Calculated properties

cadmium mercury zinc sulfide (Cd4HgZnS6) (P3m1) by Stillinger-Weber (force field) -> mean atomic volume 24 Å3/atom
Pd5AuAgIn5 intermetallic (Cm), -0.5% (100) biaxial strain by PET-OMAD-S (machine-learned potential) -> mean atomic volume 20 Å3/atom
Nb3VAu2 intermetallic (Pm) by PBEsol -> mean atomic volume 16 Å3/atom
CuScSeTe (R3m), ε_[11-20] = -1.5%, uniaxial by PBEsol -> mean atomic volume 26 Å3/atom
Mg3BN3 (magnesium boronitride) (P4/mmm), -2% (001) biaxial strain by LDA -> mean atomic volume 10 Å3/atom; vs lab value: unstrained Mg3BN3 (P63/mmc): volume = 12.46 Å³/atom (diffraction)
Ag7Cd (Fmmm) by LDA -> mean atomic volume 16 Å3/atom
MnCN2 (manganese(II) carbodiimide) (P6_3/mmc) by rMS-RPBEl (remark: not the ground state) -> mean atomic volume 12 Å3/atom
Co2PtAl4 intermetallic (R3m), R3m ordering, 75% unlike pairs by PBEsol -> mean atomic volume 14 Å3/atom
CuTeAsSe (R3m) by r²SCAN -> mean atomic volume 26 Å3/atom
ScAuS2 (R-3m) by r²SCAN -> mean atomic volume 19 Å3/atom
V2Cu5Pd (P-4m2) by SevenNet-l3i5 (machine-learned potential) -> mean atomic volume 13 Å3/atom
Ag2CuIn (P3m1), at 12 GPa by r²SCAN -> mean atomic volume 16 Å3/atom
PtTi intermetallic (R-3m) by PET-OMAD-S (machine-learned potential) -> mean atomic volume 15 Å3/atom; vs lab value: PtTi (Pm-3m): volume = 16.26 Å³/atom (diffraction)
SrRuTeO6 (P312), -1.5% (0001) biaxial strain by MACE-MPA-0+D3(BJ) (machine-learned potential) -> mean atomic volume 14 Å3/atom
ordered Si2.5Ge1.5C (Cm), P = 12 GPa by PBEsol -> mean atomic volume 15 Å3/atom
platinum thallium fluoride (PtTl2F6) (P-3m1) by BEEF-vdW -> mean atomic volume 19 Å3/atom